Computed values

When monoclinic ordered HgSe0.4Te0.6 (space group Cm) is calculated with Stillinger-Weber (force field) (remark: without LO-TO splitting), the highest Γ-point phonon frequency is 207 cm⁻¹.
We ran MACE-MPA-0 (machine-learned potential) on rhombohedral ordered Al0.2Ga0.8As (space group R3m) (remark: without LO-TO splitting) and found that its highest Γ-point phonon frequency is 333 cm⁻¹.
When VMo3S6Se2 (space group Pm) is calculated with GFN1-xTB (tight binding) (remark: doubtful: it relaxed to a cell whose proportions differ from the given one's by over 8%; without LO-TO splitting), the highest Γ-point phonon frequency is 389 cm⁻¹.
When rhombohedral ordered Sc0.5In0.5N (space group R-3m) is calculated with PET-OMat-S (machine-learned potential) (remark: without LO-TO splitting), the highest Γ-point phonon frequency is 545 cm⁻¹.
We ran DFT-PBE on CdZn3S4 (space group Cm) (at 12 GPa) (remark: without LO-TO splitting) and found that its highest Γ-point phonon frequency is 383 cm⁻¹.
We ran PET-OMat-S (machine-learned potential) on trigonal AgNaClBr (space group P3m1) (remark: without LO-TO splitting) and found that its highest Γ-point phonon frequency is 190 cm⁻¹.
When monoclinic CuBiBr2I2 (space group P2/m) is calculated with PET-OMAD-S+D3(BJ) (machine-learned potential) (remark: without LO-TO splitting), the highest Γ-point phonon frequency is 174 cm⁻¹.
We ran DFT-PBEsol on trigonal ordered InP0.5As0.5 (space group P3m1) (remark: without LO-TO splitting) and found that its highest Γ-point phonon frequency is 318 cm⁻¹.
When cubic Cs2AgScF6 (space group Fm-3m) (lattice parameters set to Cs2AgGaF6 values) is calculated with MACE-MPA-0 (machine-learned potential) (remark: without LO-TO splitting), the highest Γ-point phonon frequency is 493 cm⁻¹.
We ran DFT-PBEsol on diamond (C) (at 4 GPa) (remark: without LO-TO splitting) and found that its highest Γ-point phonon frequency is 1316 cm⁻¹. As measured, C (diamond, Fd-3m) at ambient pressure has a highest zone-centre phonon of 1332 cm⁻¹ (single crystal, Raman).
When rhombohedral ordered In0.5Ga0.5S (space group R3m) is calculated with PET-OMat-S+D3(BJ) (machine-learned potential) (remark: without LO-TO splitting), the highest Γ-point phonon frequency is 320 cm⁻¹.
When FePd (space group Pm-3m) is calculated with DFT-PBE (remark: not the ground state; without LO-TO splitting), the highest Γ-point phonon frequency is 170 cm⁻¹.
When rock salt ZrN (space group Fm-3m) is calculated with DFT (LDA) (remark: without LO-TO splitting), the highest Γ-point phonon frequency is 510 cm⁻¹.
We ran PET-MAD-S 1.6+D3(BJ) (machine-learned potential) on rhombohedral Cd7S5Se2 (space group R3m) (remark: without LO-TO splitting) and found that its highest Γ-point phonon frequency is 302 cm⁻¹.
When rock salt InAs is calculated with DFT-PBE (remark: without LO-TO splitting), the highest Γ-point phonon frequency is 108 cm⁻¹. As measured, InAs (zinc blende, F-43m) has a highest zone-centre phonon of 217.3 cm⁻¹ (300 K, Raman).
We ran SevenNet-0 (machine-learned potential) on a sheet of TiSSe (on the lattice of SnSSe) (remark: without LO-TO splitting) and found that its highest Γ-point phonon frequency is 287 cm⁻¹.
We ran DFT-PBEsol on tetragonal ZrTa2 (space group I4/mmm) (remark: without LO-TO splitting) and found that its highest Γ-point phonon frequency is 175 cm⁻¹.
When cubic HfCo2 (space group Fd-3m) (at 3 GPa) is calculated with PET-OMAD-S (machine-learned potential) (remark: without LO-TO splitting), the highest Γ-point phonon frequency is 335 cm⁻¹.
We ran GFN1-xTB (tight binding) on rhombohedral ordered AlP0.375As0.625 (space group R3m) (remark: without LO-TO splitting) and found that its highest Γ-point phonon frequency is 433 cm⁻¹.
We ran PET-OMAD-S (machine-learned potential) on tetragonal CsPbClBr2 (space group P4/mmm) (remark: without LO-TO splitting) and found that its highest Γ-point phonon frequency is 132 cm⁻¹.
When Pd2NBr (space group P42) is calculated with PET-MAD-S 1.6 (machine-learned potential) (remark: without LO-TO splitting), the highest Γ-point phonon frequency is 799 cm⁻¹.
We ran DFT-PBEsol on tetragonal LaAl4 (space group I4/mmm) (lattice parameters set to SrAl4 values) (remark: without LO-TO splitting) and found that its highest Γ-point phonon frequency is 361 cm⁻¹.
When orthorhombic Ga (space group Cmce) (biaxially strained by -3.6% in the (001) plane, cell otherwise fixed) is calculated with SevenNet-0 (machine-learned potential) (remark: doubtful: it relaxed to a cell whose proportions differ from the given one's by over 8%; without LO-TO splitting), the highest Γ-point phonon frequency is 207 cm⁻¹. In the lab, unstrained Ga (Cmce) shows a highest zone-centre phonon of 246 cm⁻¹ (Raman scattering).
We ran SevenNet-l3i5 (machine-learned potential) on tetragonal MnCoPd3Fe3 (space group P-4m2) (remark: without LO-TO splitting) and found that its highest Γ-point phonon frequency is 264 cm⁻¹.
When orthorhombic ordered Sn0.5Si0.5O2 (space group Cmmm) ((001)-plane biaxial strain: -1.5%) is calculated with DFT-PBEsol (remark: without LO-TO splitting), the highest Γ-point phonon frequency is 858 cm⁻¹.
When trigonal ordered Si0.5Ge0.5 (space group P3m1) (under uniaxial strain of +1.5% in the [0001] direction) is calculated with PET-OMat-S (machine-learned potential) (remark: without LO-TO splitting), the highest Γ-point phonon frequency is 464 cm⁻¹. Experiment gives Si0.5Ge0.5 (diamond-type random alloy, Fd-3m) a highest zone-centre phonon of 490 cm⁻¹ (film, 300 K, Raman scattering).
When tetragonal ordered Hf0.5Zr0.5Se2 (space group P-4m2) is calculated with DFT-PBEsol (remark: without LO-TO splitting), the highest Γ-point phonon frequency is 231 cm⁻¹.
We ran DFT (LDA) on tetragonal CuSnS2 (space group P4mm) (remark: without LO-TO splitting) and found that its highest Γ-point phonon frequency is 325 cm⁻¹.
We ran SevenNet-l3i5 (machine-learned potential) on orthorhombic BaSi (space group Cmcm) (at 0.5 GPa) (remark: without LO-TO splitting) and found that its highest Γ-point phonon frequency is 261 cm⁻¹.
When cubic AlP is calculated with DFT-r2SCAN (remark: without LO-TO splitting), the highest Γ-point phonon frequency is 439 cm⁻¹. As measured, it has a zone-centre TO phonon of 54.5 meV, or 440 cm⁻¹ (zincblende).
We ran PET-OMat-S (machine-learned potential) on trigonal Cd4Zn2S3Se3 (space group P3m1) (remark: without LO-TO splitting) and found that its highest Γ-point phonon frequency is 299 cm⁻¹.
We ran SevenNet-0 (machine-learned potential) on tetragonal YNbO4 (space group P-4m2) (remark: without LO-TO splitting) and found that its highest Γ-point phonon frequency is 633 cm⁻¹. In experiments on YNbO4 (M fergusonite (monoclinic), C2/c), the highest zone-centre phonon is 815 cm⁻¹ (powder, Raman-active modes only, Raman spectroscopy).